trigonal Mo₂Se₃Te in P3m1, No. 156, -0.8% biaxial strain in the (0001) plane by PBE+D3(BJ) -> calculated direct gap Eg,dir 1.208 eV; vs lab value: Mo2Se3Te (alloy, P63/mmc): optical gap = 1.42 eV (1 layer, photoluminescence peak)
orthorhombic Sn₂GeSiO₈ in Pmmm, No. 47, +3% shear strain between [010] and [100] by PBE0 -> calculated direct gap Eg,dir 3.686 eV
Al4P3As in Amm2, -1.2% uniaxial strain along [010] by rSCAN -> calculated direct gap Eg,dir 1.796 eV
KBe2BO3F2 in R32, started as C2 by DFT (LDA) -> calculated direct gap Eg,dir 5.963 eV; vs lab value: optical gap = 8.43 eV (UV absorption edge)
tetragonal Ti₂SrPbO₆ in P4/mmm, No. 123, at 20 GPa by DFT-PBE -> calculated direct gap Eg,dir 1.503 eV
rhombohedral FeCrO₃ in R3c, No. 161 by DFT-HSE06 -> calculated direct gap Eg,dir 3.180 eV, maximum spin magnetic moment on a single atom 4.140 μB; vs lab value: FeCrO3 (alloy, R-3c): band gap = 1.67 eV (diffuse reflectance at room temperature)
tetragonal Y₂O₃ in P4₂/mcm, No. 132 by HSEsol -> calculated direct gap Eg,dir 1.766 eV; vs lab value: Y2O3 (cubic, Ia-3): band gap = 5.6 eV
rhombohedral B₂O₃ in R-3c, No. 167, +3% biaxial strain in the (0001) plane by DFT (LDA) -> calculated direct gap Eg,dir 4.454 eV
SiO2 in P213, +2.4% uniaxial strain along [110] by HSE06@PBE -> calculated direct gap Eg,dir 7.383 eV; vs lab value: unstrained SiO2 (P42/mnm): optical gap = 8.75 eV (single crystal, 290 K, optical absorption threshold)
SrCaGaTaO6 in I-4, +3.6% biaxial strain in the (001) plane, other dimensions held by PBE0@PBE -> calculated direct gap Eg,dir 6.596 eV
orthorhombic HgMgF₄ in Cmmm, No. 65, -1.6% biaxial strain in the (100) plane by WC -> calculated direct gap Eg,dir 2.301 eV
half-Heusler FeNbSb by B3LYP -> calculated direct gap Eg,dir 2.472 eV